First-principles data

Sn3GeTe4 in Pm by rVV10 → mean atomic volume 33.1 Å³/atom
Cd3Zn4S7 in R3m by DFT-HSE06 → calculated band gap 2.43 eV
VTa4 in R-3m by DFT-PBEsol → bulk resistivity at room temperature 22.6 μΩ cm
Li₂TlNO₄ in I4̄2m by DFT-HSE06 → calculated min. direct gap 4.265 eV
Y-Sc-Cu-Ag compound YScCuAg in P4mm, in the YScAuAg lattice by HISS+SOC → DOS within ~0.2 eV of EF 0.566 states/eV per atom, mean carrier speed at the Fermi energy 5.130 10⁵ m/s
Co2LiSn in Fm-3m, on the lattice of Co2FeSn by DFT-PBEsol → DOS within ~0.2 eV of EF 0.846 states/eV per atom, mean carrier speed at the Fermi energy 2.919 10⁵ m/s, largest single-site spin moment (m_max) 0.000 Bohr magnetons
rhombohedral BN, P = 4.5 GPa by DFT-HSE06 → calculated band gap 5.17 eV [measured: BN (3-layer polytype, R3m) at ambient pressure: optical gap = 5.95 eV (8 K, micro-photoluminescence)]
tantalum zirconium molybdenum phosphide TaZrMo₂P₄ in Pmm2 by DFT-PBEsol → E_f -0.95 eV/atom
LaYCN₂O₂ in P3m1 by SevenNet-l3i5 (machine-learned potential) → G_Hill 28.56 GPa, isotropic Young's modulus in the Voigt–Reuss–Hill (VRH) scheme 78.84 GPa, c11 153.9 GPa, c12 77.98 GPa, c13 82.97 GPa, c33 199.4 GPa
Mn-Co compound MnCo₅ in P6̄2m by PET-OMat-S (machine-learned potential) → E_f 0.04 eV/atom
TiHfN2 in R-3m by DFT-r2SCAN → crystallographic density Dx 9.954 g/cc, mean NN distance 2.186 Å, unit cell dimension a 3.118 Å, unit-cell edge length c 15.12 Å, average nearest-neighbor distance at the 6-coordinate Ti site 2.175 Å
Pb₄GeTe₅ in Immm by DFT-HSE06 → crystallographic density Dx 7.747 g/cc, mean NN distance 3.158 Å, unit cell dimension a 4.517 Å, lattice parameter b 6.422 Å, unit-cell edge length c 22.75 Å, average nearest-neighbor distance at the 6-coordinate Ge site 3.099 Å
Al4AsSbBi2 in P2/m, at 1.5 GPa by DFT-PBEsol → DOS within ~0.2 eV of EF 0.426 states/eV per atom
CsLiMnTe2 in I-4m2, +0.8% biaxial strain in the (001) plane by HSEsol (remark: not the ground state) → calculated band gap 2.02 eV
Ti₄Bi₂Sb₅As in Amm2, -1.2% isotropic strain within the (010) plane by DFT-r2SCAN → DOS within ~0.4 eV of EF 0.382 states/eV per atom, E_strained − E_unstrained 3.739 meV/atom, mean biaxial stress (tension positive) -2.323 GPa
magnesium vanadium oxide MgV₂O₆ in C2/m by DFT-r2SCAN (remark: without LO-TO splitting) → highest optical phonon frequency at Γ 1015 1/cm [measured: highest zone-centre phonon = 922 cm⁻¹ (monoclinic brannerite-type, powder, 300 K, Raman)]
Sr2LaTaO6 in R-3, on the lattice of Ba2LaTaO6 by DFT-HSE06 → mean NN distance 2.170 Å, average nearest-neighbor distance at the 3-coordinate Sr site 2.562 Å
titanium nickel silicide TiNiSi in P6₃mc by DFT-PBEsol (remark: doubtful) → phonon-limited basal-plane resistivity at 300 K 28.80 μΩ cm, e-ph resistivity at 300 K (I ∥ c) 82.38 μΩ cm, λe-ph 0.186, electron MFP at 300 K 29.46 nm
yttrium lithium fluoride YLi₅F₈ in I4̄m2 by DFT-PBEsol → bulk modulus B0 76 GPa
Sr₅SeS₃Te in Cm by DFT-HSE06 (remark: doubtful: it includes the strain energy of another functional's geometry) → E_mix (ref. Sr₅Se₄Te and Sr₅S₄Te, both I4/m) 3.122 meV/atom
Cd-Pt-Ag compound Cd₆PtAg in Amm2 by DFT-r2SCAN → lowest Γ-point phonon frequency excluding acoustic modes (imaginary reported as negative) 26.77 1/cm
rock salt SrO in Fm3̄m by AFQMC → mean atomic volume 17.1 Å³/atom [measured: volume = 17.01 Å³/atom (diffraction)]
wurtzite GaP in P6₃mc by DFT-r2SCAN → energy difference ΔE with respect to the zincblende phase 9.77 meV/atom
barium gold zinc arsenide Ba₃Au₂Zn₂As₄ in P3̄m1, +3% uniaxial deformation along [11̄00] by DFT-r2SCAN → mean atomic volume 26.7 Å³/atom